As measured, GaTe0.5Se0.5 (alloy, monoclinic, C2/m) has a band gap of 1.8 eV (nanostructure, photoluminescence).
Q: What does HSE06@PBE give for rhombohedral Ga$_{2}$TeSe (R3m) (-3.6% biaxial strain in (0001), no Poisson relaxation)?
A: The theoretical smallest direct gap is 1.701 eV.